Computed values

FeCo4Ga (C2/m), dilute V solute; r2SCAN meta-GGA; E$_{sol}$(V) -0.31 eV; vanadium solution energy E$_{sol}$ at saturation 0.44 eV; V solute misfit volume ΔV -0.4 Å³
SrLaCuS$_{3}$ (Cmcm); r2SCAN meta-GGA; computed energy gap 1.70 eV [observed: SrLaCuS3 (alloy, Pnma): band gap = 1.86 eV (diffuse reflectance)]
Mg6Pt5Zn (P2/m); r2SCAN meta-GGA; formation energy -0.79 eV/atom
Cu$_{2}$SiSeS$_{2}$ (Imm2); r2SCAN meta-GGA; formation energy -0.49 eV/atom